Q: What does LDA give for AlB5N4P2 (space group Cm, no. 8)?
A: The computed direct gap Eg,dir is 1.321 eV.

Task: estimate the PBE result for AuAgSn2In2 (space group P-6m2, no. 187).
Answer: atomic volume 24 Å3/atom

Task: estimate the PBE result for Pb2HfSnO6 (space group P4/mmm).
Answer: computed electronic band gap 2.1 eV

Q: What does CHGNet 0.3.0+D3(BJ) (machine-learned potential) give for orthorhombic Ta3N5 (under biaxial strain of -2.4% in the (001) plane)?
A: The atomic volume is 13 Å3/atom.
In experiments on unstrained Ta3N5 (Cmcm), the volume is 12.82 Å³/atom (diffraction).

Q: What does MACE-MPA-0 (machine-learned potential) give for c-BAs?
A: The bulk modulus is 173 GPa.
Measurements on it find a bulk modulus of 148 GPa (cubic).

Task: estimate the PBE result for CuInTe2 (space group P3m1, no. 156) (remark: doubtful).
Answer: ρ_calc 5.793 g cm⁻³
Experiment gives CuInTe2 (chalcopyrite, I-42d) a density of 6.1 g/cm³.

Task: estimate the PET-MAD-S 1.6 (machine-learned potential) result for fluorite-type PtIn2.
Answer: atomic volume 22 Å3/atom
In experiments on it, the volume is 21.48 Å³/atom (diffraction).

Q: What does PET-OMat-S (machine-learned potential) give for Ce4MnFe3Si4 (space group P-4m2, no. 115)?
A: The arithmetic mean of the Voigt and Reuss shear moduli is 28.04 GPa, the Young's modulus E in the Hill approximation is 75.36 GPa, the C11 is 162.8 GPa, the C12 is 69.59 GPa, the C13 is 45.91 GPa and the C33 is 102.3 GPa.

Task: estimate the PW91 result for Y2ScInN4 (space group I-4m2, no. 119) (+4.5% (001) biaxial strain, out-of-plane dimension fixed) (remark: doubtful).
Answer: harmonic mean of the directional hole effective masses 0.356 m_e

Task: estimate the PBE result for Ti5S8 (space group C2/m).
Answer: atomic volume 18 Å3/atom

Task: estimate the r2SCAN result for NaNiGeO4 (space group P212121, no. 19).
Answer: max. atomic spin moment ms 1.980 μ_B

Q: What does r2SCAN give for Ca4V2O7 (space group Cmce, no. 64)?
A: The max. atomic spin moment ms is 1.760 μ_B.